Simulation summary

compound & symmetry & case & theory & remark & result & experimental value \\
\hline
Pb2HfSnO6 & P4/mmm & - & SevenNet-0 (machine-learned potential) & - & mean atomic volume 14.2 A^3/atom & - \\
marshite (copper(I) iodide) & - & at 2 GPa & PBE+D3 & - & mean atomic volume 27.0 A^3/atom & CuI (F-43m) at ambient pressure: volume 27.74 Å³/atom (diffraction) \\
P-copper tungsten sulfide & - & -1.5% biaxial strain in the (001) plane & rev-vdW-DF2 & - & mean atomic volume 21.4 A^3/atom & - \\
Ca$_{3}$PSb & Pmm2, #25 & -1.5% biaxial strain in the (010) plane & GGA-PBE & without LO-TO splitting & highest optical phonon frequency at Γ 267 cm^-1 & - \\
Pb$_{4}$SSe$_{3}$ & Pmm2, #25 & started as Pmm2 & MS2 & doubtful & direction-averaged hole mass m$_{h}$ (harmonic mean) 0.126 m0 & - \\
hexagonal indium nitride & - & -3.6% biaxial strain in the (11-20) plane & GFN1-xTB (tight binding) & - & wavenumber of the lowest-lying optical phonon at the Brillouin zone centre (negative if imaginary) 64.38 cm^-1 & - \\
Cu$_{2}$TaNbO$_{6}$ & R3, #146 & - & PBE+U & - & conduction-band effective mass 0.73 m0 & - \\
GeSi$_{13}$ & R3m, #160 & +3.6% biaxial strain in the (0001) plane & PET-OMat-S (machine-learned potential) & - & mean atomic volume 21.8 A^3/atom & - \\
WHf2SiO8 & Pm & - & LAK & - & computed minimum direct band gap 0.460 eV & - \\
zirconium diselenide & - & freestanding sheet & PET-OMAD-S (machine-learned potential) & - & wavenumber of the lowest-lying optical phonon at the Brillouin zone centre (negative if imaginary) 112.6 cm^-1 & - \\
Hf$_{2}$TiVN$_{4}$ & P2/m, #10 & -2.4% biaxial strain in the (001) plane & GGA-PBE & - & mean atomic volume 10.3 A^3/atom & - \\
MgMn$_{6}$Sn$_{6}$ & P6/mmm, #191 & - & optB88-vdW & doubtful: the average over energy may be far from the value at the Fermi level itself, and can even change the other way & density of states N(E) averaged over approximately E$_{F}$ ± 0.4 eV 0.623 states/eV per atom; spin polarization ratio near the Fermi energy -29.10 % & - \\
Sc$_{2}$InGa$_{2}$N$_{5}$ & R$\bar{3}$m, #166 & - & GGA-PBEsol & - & mean atomic volume 10.8 A^3/atom & - \\
GeBiSb$_{3}$Te$_{7}$ & P3m1, #156 & +3% biaxial strain in the (0001) plane, other dimensions held & GGA-PBE & - & computed minimum direct band gap 0.188 eV & - \\
ZnFeSe$_{2}$ & P$\bar{4}$m2, #115 & +2% uniaxial strain along [001] & rev-vdW-DF2 & - & total magnetic moment per atom 0.00 μ_B/atom & - \\
ScAlN$_{2}$ & R$\bar{3}$m, #166 & - & GGA-PBE & - & computed VBM–CBM gap 0.76 eV & - \\
NaSr$_{2}$CBr & P4mm, #99 & -0.75% uniaxial strain along [100] & DFT-LDA & - & density of states N(E) averaged over approximately E$_{F}$ ± 0.2 eV 0.354 states/eV per atom & - \\
WReO6 & - & sheet & GGA-PBEsol & doubtful & vacuum work function 6.72 eV & - \\
LaYO3 & P3m1 & +0.75% uniaxial strain along [0001] & GGA-PBEsol & - & computed minimum direct band gap 4.354 eV & - \\
Al$_{3}$NP$_{2}$ & P3m1, #156 & -3% biaxial strain in the (0001) plane & SevenNet-l3i5+D3(BJ) (machine-learned potential) & - & mean atomic volume 15.5 A^3/atom & - \\
LaB2C2 & P4/mbm & +2% biaxial strain in the (001) plane & PET-OMat-S (machine-learned potential) & - & strain energy 15.20 meV atom⁻¹; mean in-plane stress (negative in compression) 10.10 GPa & - \\
Ta$_{3}$NbO$_{10}$ & Pm, #6 & -3.6% biaxial strain in the (001) plane & PBE0@PBE & - & computed minimum direct band gap 5.405 eV & - \\
LaMnPS & P4/nmm, #129 & at 4 GPa & MACE-MPA-0 (machine-learned potential) & doubtful: it relaxed to a cell whose proportions differ from the given one's by over 8% & mean atomic volume 17.7 A^3/atom & - \\
SnCdO$_{2}$ & P4mm, #99 & at 1.5 GPa & PBE+D3(BJ) & - & mean atomic volume 16.2 A^3/atom & - \\